Compound; Symmetry; System; Theory; Remark; Result; observed
ordered CaAuMg0.5Zn1.5Ga; C2; -; DFT (r2SCAN); -; bulk modulus K 49 GPa; -
TlNiGaF6; P312; -; DFT (PBEsol); -; lowest Γ-point phonon frequency excluding acoustic modes (imaginary reported as negative) 51.72 1/cm; -
NiCuZnAl; P4mm; neutral Cu-on-Zn antisite, supercell size: 32 atoms, reference: pure elements; BLYP; doubtful: it includes the strain energy of another functional's geometry; defect formation enthalpy ΔH_f 0.0 eV; -
MgPb2S3; Immm; -; DFT (PBEsol); -; lowest Γ-point phonon frequency excluding acoustic modes (imaginary reported as negative) -71.00 1/cm; -
As2Te3; C2/m; -; rVV10; -; bulk modulus K 39 GPa; As2Te3 (R-3m): bulk modulus = 37 GPa (295 K, synchrotron powder XRD in a diamond anvil cell)
Ca2Mg3La(110) slab; P4/mmm; 11.0 Å thick film; r²SCAN+SOC; -; DOS within ~0.2 eV of E_F 0.994 states/eV per atom; -
Ru2Sn3Pb; Fmm2; -; DFT (r2SCAN); -; bulk modulus K 123 GPa; -
Ti3In3Al2; P-62m; -; PET-OMat-S (machine-learned potential); without LO-TO splitting; highest-frequency Γ mode without LO–TO splitting 298 1/cm; -